Computed values

[vdW-DF-cx] Ca2In3 in Fdd2, Zn substituting for In (site 1 of 2), 1 in 18 (remark: doubtful: it includes the strain energy of another functional's geometry): substitutional energy = 0.6 eV
[DFT-LDA] Ti2Pd2GaSb in I-42d: calculated VBM–CBM gap = 0.6 eV
[LAK] Hf2Zr2CN3 in P3m1, no. 156, Zr-site Bi (next to 6 N), 1 of 8 replaced (remark: doubtful: it includes the strain energy of another functional's geometry): substitutional energy = 7.4 eV
[HSE] Cs2CaZn2SeS3 in Cm, no. 8: formation energy per atom = -1.4 eV/atom
[DFT-LDA] MgB2C2 in Pnnm, no. 58, neutral missing B atom, 60-atom host supercell, chemical potentials taken from the elemental phases (remark: doubtful: it includes the strain energy of another functional's geometry): formation enthalpy = 4.9 eV
[GGA-PBEsol] ScAuCuGa in F-43m, no. 216, Cu-site Ag, 1 of 8 replaced: substitutional energy = 0.0 eV
[r2SCAN+SOC] Au2SnSb in R-3m, (11-20) surface, 6.1 Å film: calculated VBM–CBM gap = 0.0 eV
[GGA-PBEsol] ScHf4Rh5 in P4/mmm, no. 123: formation energy per atom = -0.9 eV/atom
[AM05] CrRhAs in P-62m, no. 189 (remark: not the ground state): calculated VBM–CBM gap = 0.0 eV [experiment: band gap 0 eV (a metal, no gap)]
[HSE] Mn5Ir(10-10) surface in P-62m, no. 189, t_film = 11.3 Å: workfunction = 4.5 eV
[HSE] Co3Si4 in C2/m: cell volume per atom = 12 Å3/atom
[HSE] NiAu2Sn4(001) surface in C2/m, no. 12, t_film = 17.3 Å: workfunction = 4.6 eV
[rMS-RPBEl] Y4CoAg in C2/c, no. 15 (remark: doubtful: it includes the strain energy of another functional's geometry): formation energy per atom = -0.2 eV/atom
[MS-B86bl] TaNbAu2(010) surface in Cmm2, no. 35, t_film = 8.4 Å (remark: doubtful: it includes the strain energy of another functional's geometry): γ_surf = 1.9 J/m^2
[N12] Cd3Zn2S3Te2 in I-4m2, no. 119 (remark: doubtful): ε_∞ (isotropic average) = 7.185, long-wavelength index of refraction (isotropic average) = 2.680
[SevenNet-0 (machine-learned potential)] Ti4Mn3Ir in Pmmm, no. 47: formation energy per atom = -0.5 eV/atom
[r2SCAN+rVV10] MgCu2SiS3Se in Cm, As substituting for S (site 2 of 2), 1 in 12: substitutional energy = 2.2 eV
[HSE] Sr4In2Ga(10-11) surface in R-3m, no. 166, t_film = 4.8 Å: calculated VBM–CBM gap = 0.0 eV
[mBEEF] ScTl2BiS4 in P2/m, no. 10, Bi-site Cd, 1 of 4 replaced: calculated largest spacing between adjacent energy levels near the Fermi level = 1.123 eV, calculated gap between the highest occupied and lowest unoccupied levels = 0.000 eV
[DFT-LDA] CoPt3Cu3(11-20) surface in R3m, no. 160, t_film = 5.3 Å: workfunction = 5.1 eV
[mBJ] SrCaY4O8 in Amm2, no. 38 (remark: doubtful): hole eff. mass (directional harmonic avg.) = 1.797 m_e
[GGA-PBEsol] Ta5MoN6 in P-6: N(E) within ~0.4 eV of E_F = 0.307 states/eV per atom
[optB88-vdW] MoGaO4 in I41md, (110) surface, 9.2 Å film: workfunction = 5.4 eV
[rMS-RPBEl] HfZrVS6 in R3, no. 146 (remark: doubtful: it includes the strain energy of another functional's geometry): formation energy per atom = -1.2 eV/atom